Computed values

crystal  space group  system  experiment  theory  remark  computed minimum direct energy gap [eV]
tetragonal barium titanate  P4mm, tetragonal  -  smallest direct gap = 3.13 eV (tetragonal, single crystal, 298 K, from k^2 extrapolation, optical absorption edge)  HSE06  -  3.834
Ga2 N3 Sc1  P3m1, trigonal  -  -  r2SCAN  -  2.377
CsGaS2-mC16  -  -2.4% (001) biaxial strain  -  HSE06@PBE  -  4.134
germylene  P43212, tetragonal  sheared by +1.12% between the [100] and [001] axes  -  LDA  -  1.344
O6 Sn1 Sr2 Ti1  P4/m, tetragonal  under biaxial strain of -2.25% in the (110) plane, other dimensions fixed  -  PBE  -  3.264
PZT 50/50  Pmm2, orthorhombic  -  -  WC  -  2.273
SiC  P3m1  -  SiC (cubic, F-43m): smallest direct gap = 6.0 eV (300 K)  HSE06@PBE  -  3.933
Bi1 Sb1 Se1 Te2  R3m, rhombohedral  -  -  GW (G0W0 from PBEsol)  doubtful: the gap is so narrow that the bands may be crossed or inverted  0.082
2H-aluminum nitride  -  under biaxial strain of +2% in the (0001) plane, other dimensions fixed  unstrained AlN (2H, P63mc): band gap = 6.2 eV (300 K)  GW (G0W0 from LDA)  -  5.159
Br2 Cu1 Li1  P-4m2, tetragonal  +0.75% (001) biaxial strain  -  B3PW91  -  2.990
Cd2 Ge1 O6 Sn1  R3, rhombohedral  +1.6% (0001) biaxial strain  -  HSE06@PBE  -  2.497
HfAsI  P3m1  -  -  PBE+D3(BJ)  -  1.733
MgSnO3  R32  -  -  PBE0@PBE  -  4.770
O6 Sn1 Sr2 Zr1  I4/m, tetragonal  -2% (110) biaxial strain  -  SCAN  -  5.075
Al1 Ga1 In1 N3  P3m1, trigonal  -1.2% [0001] uniaxial strain  -  PBE  -  0.912
ordered Mg0.5Zn0.5O  C2/m, monoclinic  -  Mg0.5Zn0.5O (alloy, P63mc): band gap = 4.5 eV (film)  r2SCAN  -  3.115
Al1 Ga1 O3  R3c, rhombohedral  under biaxial strain of +1.5% in the (10-10) plane, other dimensions fixed  Al1 Ga1 O3 (alloy, R-3c): band gap = 6.45 eV (film, XPS energy-loss onset)  PBEsol  -  3.655
tungsten diselenide  -  two-dimensional (2D) nanosheet  -  r2SCAN  -  1.647
Ag2 Ba1 Te4 Zr1  Cmm2, orthorhombic  -  -  vdW-DF-C09  -  1.275
Mg1 O3 Zn2  P3m1, trigonal  P = 2 GPa  Mg1 O3 Zn2 (alloy, P63mc): band gap = 3.99 eV (film, optical transmission)  AM05  -  1.288
Ge2Bi2Te5  Cm  +2.25% uniaxial strain along [100], other dimensions held  -  LDA  -  0.422
Cl1 I2 Pb1 Tl1  P4/mmm, tetragonal  -  -  PBE0  -  2.406
TiSiO4  P2  -3.6% uniaxial strain along [010]  -  PBEsol  -  3.718
Ge2 Sb2 Se1 Te4  Cm, monoclinic  -  Ge2 Sb2 Se1 Te4 (alloy, R-3m): band gap = 0.59 eV (film, FTIR reflectance and ellipsometry)  r2SCAN  -  0.452